At the PBEsol level, GeSc2Se2Te2 in #119 (under uniaxial strain of +2% in the [100] direction) shows a lattice constant c of 11.42 Å, a crystallographic density D_x of 5.254 g/cc, a mean nearest-neighbour (NN) spacing of 2.767 Å, a shortest Ge–neighbor distance in the first coordination shell of 2.795 Å, a first-shell Ge bond distance (max.) of 2.909 Å and an average Poisson strain of -0.213 %. According to PBEsol, O8Ti3V in #65 ((100)-plane biaxial strain: -2.4%) has an average volume per atom of 9.8 Å³/atom. At the GW (G0W0 from PBE) level, Ga2InN3 in #119 (under uniaxial strain of +2% in the [001] direction, other dimensions fixed) shows a calculated lowest direct bandgap of 1.291 eV. According to PBE, Ba2MoO6Ti in #123 ((001)-plane biaxial strain: -1%) has a density of electronic states g(E) within roughly 0.2 eV on either side of the Fermi level of 0.246 states/eV per atom, a strain energy per atom of 2.932 meV atom⁻¹ and a half-trace of the in-plane stress tensor (compression negative) of -3.393 GPa. According to PBEsol, delta′-NNb in #194 has a density of electronic states g(E) within roughly 0.2 eV on either side of the Fermi level of 0.202 states/eV per atom and a Fermi velocity averaged over the Fermi surface of 4.742 10⁵ m/s. According to LDA, AlAs6B5 in #187 has a lowest optical phonon frequency at Γ (imaginary shown as negative) of -331.4 cm-1. At the WC level, BaCoOS in #63 (under uniaxial strain of +0.75% in the [010] direction) shows a calculated band gap E_g of 0.00 eV. Experiment gives unstrained BaCoOS (Cmcm) a band gap of 1.3 eV (single crystal, 295 K, optical conductivity from reflectance). At the PET-OMat-S+D3(BJ) (machine-learned potential) level, Ba2ZrSnO6 in P4/mmm (-0.5% biaxial strain in the (001) plane) (remark: without LO-TO splitting) shows an ω_max(Γ) of 685 cm-1.